Computed values

According to DFT (r2SCAN), KNaPtAs2 [Cmcm] has a volume per atom of 25 Å³/atom.
At the r²SCAN+rVV10 level, HgAgSbSe4 [I-4] shows a volume per atom of 27 Å³/atom.
At the r²SCAN+U fit to orders level, MnPbCl4 [I41/a] shows a magnon bandwidth from energy mapping of 1 meV, a θCW (fit to energies of magnetic configurations) of -13 K, a spin-wave velocity (total-energy mapping) of 0.5 km s⁻¹ and a mean-field Néel temperature T_N from energy mapping of 7 K.
According to DFT (r2SCAN), Au2YSi2 [I4/mmm] has a volume per atom of 18 Å³/atom.
At the r²SCAN+rVV10 level, LBO (LiB3O5) [Pna21] shows a theoretical smallest direct band-gap energy Eg,dir of 7.14 eV. Experimentally, it has an optical gap of 8.0 eV (single crystal, absorption edge at 155 nm).
According to hybrid DFT (HSE06), alpha-SnCsI3 has a theoretical VBM–CBM gap of 0.5 eV.
At the DFT (r2SCAN) level, NaSbO2 [C2/c] shows an optical dielectric constant calculated with r2SCAN of 4.24.
At the r²SCAN+U level, Ba2MnRhO6 [Fm-3m] shows a volume per atom of 13 Å³/atom.
According to DFT (PBE), ZrLi2P2 [P-3m1] has an E_f of -1.0 eV/atom.
At the DFT (r2SCAN) level, RhNb [P2/m] shows a mass per unit volume of 10.37 g/cm3, a formation energy ΔEcp relative to the most competing phases of 18 meV atom⁻¹, an atomization energy per atom of 6.37 eV/atom and a D(EF) of 0.97 per eV per atom.
At the DD-r²SCANH level, KHP2O6 [C2] shows a DD-r²SCANH direct–fundamental gap difference Eg,dir − Eg of 0.00 eV.
According to r²SCAN+rVV10, OsTiSb [P4/nmm] has a mass per unit volume of 10.99 g/cm3, a formation energy ΔEcp relative to the most competing phases of 209 meV atom⁻¹, an atomization energy per atom of 5.76 eV/atom and a D(EF) of 0.49 per eV per atom.
According to r²SCAN+U, CrYSbO6 [P312] has an E_f of -2.5 eV/atom.
At the r²SCAN+rVV10 level, GdNa2Cl5 [Pnma] (remark: the magnetic order is undecided) shows a highest magnetic moment on any atom of 6.96 μB, a magnetic polarization J of 0.44 T and an energy advantage of parallel spin alignment over the best alternative arrangement of 0.0 meV per magnetic atom.
According to PBE0, CrF2 [P21/c] has a highest magnetic moment on any atom of 3.12 μB, a magnetic polarization J of 0.00 T and an energy advantage of parallel spin alignment over the best alternative arrangement of -4 meV per magnetic atom. Experiment gives it an ordered moment of 3.96 μB (for Cr, 4.2 K).
At the r²SCAN+rVV10 level, La2TeI2 [R-3m] shows a volume per atom of 39 Å³/atom.
At the r²SCAN+rVV10 level, Ac3TlK2Se6 [C2/m] shows a volume per atom of 34 Å³/atom.
At the hybrid DFT (HSE06) level, BiAgSe2 [Pnma] shows a theoretical VBM–CBM gap of 1.3 eV. When BiAgSe2 (P-3m1) is measured, the band gap is 0.6 eV (at an unstated temperature).
At the DFT (PBE) level, B2 PdZr [Pm-3m] shows an E_f of -0.6 eV/atom. Experiment gives PdZr (Cm) a formation enthalpy of -122.6 kJ/mol (high-temperature mixing calorimetry at 1400 K).
According to r²SCAN+rVV10, talc (Mg3Si4O12H2) [P-1] has a vacuum level difference across the freestanding monolayer of 0.00 eV.
At the DFT (r2SCAN) level, Li2NaP [Pmmn] shows a volume per atom of 18 Å³/atom.
According to DFT (PBE), SrLiSeI [P63mc] has a mass per unit volume of 3.84 g/cm3, a formation energy ΔEcp relative to the most competing phases of 67 meV atom⁻¹ and an atomization energy per atom of 3.38 eV/atom.
According to r²SCAN0, LiBF4 [I-4] has a theoretical smallest direct band-gap energy Eg,dir of 11.81 eV, a mass per unit volume of 1.73 g/cm3 and a formation energy ΔEcp relative to the most competing phases of 8 meV atom⁻¹. When LiBF4 (orthorhombic) is measured, the density is 1.967 g/cm³.
According to hybrid DFT (HSE06), POI3 [P21/m] has a theoretical smallest direct band-gap energy Eg,dir of 2.65 eV.